crystal; space group; case; functional; remark; atomic volume [Å3/atom]; expt.
cubic Al4AsN3; P-43m; -; PET-OMAD-S (machine-learned potential); -; 13.1; -
orthorhombic Nb2AsP; Imm2; biaxially strained by +0.8% in the (001) plane; PBEsol; -; 16.5; -
tetragonal V2NbTaO10; P4; -; PBEsol; -; 13.2; -
monoclinic In5N2As3; C2; -; r2SCAN; -; 22.4; -
4H-carborundum; -; at p = 15 GPa; MEAM (force field); -; 9.8; SiC (R3m) at ambient pressure: volume 10.33 Å³/atom (diffraction)
wurtzite SiGe; P63mc; -1% uniaxial strain along [1-100]; GFN1-xTB (tight binding); -; 23.0; -
TiSiC2; P63mc; at 12 GPa; PBEsol; -; 11.0; -
Ti2TaVSi4; Pmmm; -; PBEsol; -; 14.1; -
trigonal GeVCSn; P3m1; -; PBEsol; not the ground state; 17.7; -
In3AlP4; R3m; -; r2SCAN+D3(BJ); -; 24.0; -
trigonal AlY2N3; P-3m1; at p = 8 GPa; r2SCAN+rVV10; -; 12.0; -
cubic PbAg; Pm-3m; -; r2SCAN; -; 23.8; -
C15 Ni2Sc; -; -; LDA; -; 12.7; volume 13.72 Å³/atom (diffraction)
Zn2SeS; P3m1; -2% uniaxial strain along [11-20]; r2SCAN+D3(BJ)-ATM; -; 20.7; -
B2 cobalt monoaluminide; -; biaxially strained by -0.5% in the (001) plane; LDA; -; 10.8; -
rhombohedral GaSc3Y3N7; R3m; -; PBE; -; 12.6; -
cubic In5LiSe8; F-43m; -; PBEsol; -; 25.6; -
rhombohedral Sn2SiC; R3m; -; rev-vdW-DF2; -; 20.3; -
Mg3Zn5O8; P3m1; P3m1 order with 38% unlike pairs; rigid-ion Morse (force field); -; 11.8; -
rhombohedral NbY; R-3m; -; PBEsol; -; 22.4; -
zinc-blende gallium(III) antimonide; F-43m; -; PBEsol; -; 28.6; -
rhombohedral perovskite AlBiO3; -; biaxially strained by +1% in the (0001) plane; r2SCAN; -; 11.2; -
zinc-blende gallium(III) nitride; F-43m; -; PET-OMAD-S+D3(BJ) (machine-learned potential); -; 11.2; GaN (P63mc): volume 11.52 Å³/atom (diffraction)
orthorhombic NbTi2N3; Immm; biaxially strained by +0.75% in the (001) plane; SevenNet-l3i5 (machine-learned potential); -; 10.1; -